Computed values

LDA run on ordered Zr0.5Ti0.5Se2 in I-4m2, (001) biaxial strain, ε = +1.5% finished: a = 5.221 angstrom, length of lattice vector c = 10.22 angstrom, density = 5.426 g cm⁻³, average nearest-neighbour interatomic distance = 2.556 angstrom, shortest Zr–X distance (X in the first shell) = 2.611 angstrom, largest Zr–ligand distance in the first coordination shell = 2.618 angstrom
PET-OMat-S (machine-learned potential) run on ZrNi2 in Fd-3m finished: mean atomic volume = 14.0 Å³ per atom [expt.: volume = 13.78 Å³/atom (diffraction)]
PBE run on InBPAs in R3m finished: mean atomic volume = 19.6 Å³ per atom
PBEsol run on GeSiCSn in Pmm2, at p = 8 GPa finished: calculated bandgap energy = 0.00 eV
r2SCAN+SOC run on ThSbSe in P4/nmm finished: E_form = -1.45 eV atom⁻¹
Tersoff (force field) run on ordered Ge0.75Si0.25 in R3m, (0001) biaxial strain, ε = -2.25% (remark: without LO-TO splitting) finished: highest phonon wavenumber at q = 0 (without LO–TO splitting) = 451 cm⁻¹
r2SCAN run on NaAu2 in Fd-3m, -0.5% biaxial strain in the (001) plane finished: DOS at the Fermi level = 0.224 states/eV per atom, ΔE vs. the undeformed cell = 0.304 meV per atom, average in-plane stress (tensile positive) = -0.493 GPa
rigid-ion Morse (force field) run on reidite (ZrSiO4) in I41/a, (001) biaxial strain, ε = -0.5% finished: ΔE vs. the undeformed cell = 0.964 meV per atom, average in-plane stress (tensile positive) = -3.145 GPa
PBEsol run on pyrochlore Cd2Ta2O7 finished: average electron effective mass = 0.30 m_e
PBEsol run on HfVW2Si4 in Pmm2, on the lattice of HfTiW2Si4 finished: average DOS within approximately ±0.2 eV of the Fermi level = 0.559 states/eV per atom
PET-OMat-S (machine-learned potential) run on Ga2AlAs3 in Cc finished: E_form = -0.38 eV atom⁻¹
r2SCAN run on ordered AlAs0.5P0.5 in P3m1 finished: calculated bandgap energy = 2.09 eV
r2SCAN run on Sr2Mn2O5 in Pbam, (010) biaxial strain, ε = -1.5% (remark: not the ground state) finished: magnetization M = 0.89 μB per atom
PBE run on ZrGeSi4N8 in Pm, uniaxial strain ε = +1% along [001] finished: mean atomic volume = 12.1 Å³ per atom
AM05 run on MgZnSe2 in P4/mmm finished: mean atomic volume = 19.4 Å³ per atom
PBE+D3(BJ) run on 2H-SnS2 in P-3m1 finished: bulk modulus K = 36 GPa [expt.: bulk modulus = 29 GPa (berndtite, single crystal, linear P-V fit to 5 GPa, static compression)]
PBEsol run on Sn4Si4C5Ge3 in Pm finished: average DOS within approximately ±0.4 eV of the Fermi level = 0.156 states/eV per atom
LDA+U run on CrCl3, two-dimensional crystal finished: E_vac − E_CBM = 5.04 eV
vdW-DF-C09 run on Ta6PtAl in P-4m2 finished: average DOS within approximately ±0.4 eV of the Fermi level = 0.877 states/eV per atom
PBE run on Cu2PtNi in P3m1 finished: average DOS within approximately ±0.2 eV of the Fermi level = 0.986 states/eV per atom, average v_F = 3.202 10⁵ m/s, spin polarisation in the vicinity of the Fermi level = -53.49 %, largest local magnetic moment (spin contribution) = 0.490 Bohr magnetons, direction-averaged Drude plasma frequency = 5.622 eV, ħω_p,ab = 6.032 eV
GFN1-xTB (tight binding) run on SiGe in Cm, +1.2% biaxial strain in the (001) plane finished: calculated E_g^dir = 0.637 eV
PBE+D3(BJ) run on MgSn7O8 in I4mm finished: a = 3.852 angstrom, length of lattice vector c = 37.48 angstrom, density = 5.872 g cm⁻³, average nearest-neighbour interatomic distance = 2.188 angstrom
PBEsol run on 6H-SiC, starting from P63mc structure 2 finished: mean atomic volume = 10.3 Å³ per atom [expt.: volume = 10.36 Å³/atom (6-layer polytype, diffraction)]
LDA run on ZnSnSe2 in P4mm finished: calculated bandgap energy = 0.00 eV